Calculated properties

Cl (Pbca) by HSE06+D3 -> volume 33 Å3/atom [measured: Cl (Cmce): volume = 27.53 Å³/atom (22 K, diffraction)]
AuBi$_{3}$O$_{6}$ (P2/m, No. 10) by B3LYP -> theoretical direct gap E$_{g}$,dir 2.725 eV
Sb2In2Se3Te3 (R3m) by MACE-MPA-0+D3(BJ) (machine-learned potential) -> enthalpy of formation -0.3 eV per atom
YAl$_{3}$O$_{6}$ (R$\bar{3}$, No. 148) by PBEsol -> enthalpy of formation -3.1 eV per atom
ordered PbS$_{0.4}$Se$_{0.2}$Te$_{0.4}$ (I4mm, No. 107), +3% biaxial strain parallel to (110) by r2SCANh -> theoretical direct gap E$_{g}$,dir 1.373 eV
WOBr4 (I4), -2.25% biaxial strain in the (001) plane by r2SCAN+rVV10 -> lattice constant a 8.845 Å, c lattice constant 3.865 Å, ρ 5.706 g/cm3, mean NN distance 2.226 Å, minimum first-shell distance around Br 2.455 Å, longest center-to-vertex distance in the Br coordination polyhedron 2.455 Å [measured: unstrained WOBr4 (I4): a = 8.96, c = 3.93 Å]
CoRu$_{7}$ (Fm$\bar{3}$m, No. 225) by HSE06 -> mean density of states in a window of roughly ±0.2 eV centred on E$_{F}$ 0.675 states/eV per atom
PuAl3 (Pm-3m) by mBEEF (remark: doubtful: it includes the strain energy of another functional's geometry) -> enthalpy of formation -0.4 eV per atom [measured: PuAl3 (9-layer polytype, R-3m): formation enthalpy = -180.7 kJ/mol (solution calorimetry)]